Calculated properties

Q: What does GGA-PBEsol give for Sr₂LuIn [Fm3̄m] (remark: without LO-TO splitting)?
A: The highest optical phonon frequency at Γ is 117 cm⁻¹.

Q: What does MACE-MPA-0 (machine-learned potential) give for ZrS [P6₃/mmc] (remark: without LO-TO splitting)?
A: The highest optical phonon frequency at Γ is 332 cm⁻¹.

Task: estimate the optB88-vdW result for InP (-1.5% uniaxial strain along [110]) (remark: without LO-TO splitting).
Answer: highest optical phonon frequency at Γ 290 cm⁻¹
Experiment gives unstrained InP (zinc blende, F-43m) a highest zone-centre phonon of 302 cm⁻¹ (confocal micro-Raman).

Task: estimate the PET-OMat-S (machine-learned potential) result for SrLi2Si2 [I4/mmm] (remark: without LO-TO splitting).
Answer: highest optical phonon frequency at Γ 431 cm⁻¹

Task: estimate the PET-OMAD-S (machine-learned potential) result for WSe₃ [Imma] (remark: without LO-TO splitting).
Answer: highest optical phonon frequency at Γ 295 cm⁻¹

Task: estimate the LDA result for CaZnO₂ [P3m1] (-4.5% biaxial strain in the (11-20) plane, other dimensions held) (remark: without LO-TO splitting).
Answer: highest optical phonon frequency at Γ 597 cm⁻¹

Q: What does r²SCAN give for Sn2Si [P3m1] (remark: without LO-TO splitting)?
A: The highest optical phonon frequency at Γ is 335 cm⁻¹.

Q: What does GGA-PBE give for tetragonal Pt₂Si (+1% uniaxial strain along [001]) (remark: without LO-TO splitting)?
A: The highest optical phonon frequency at Γ is 319 cm⁻¹.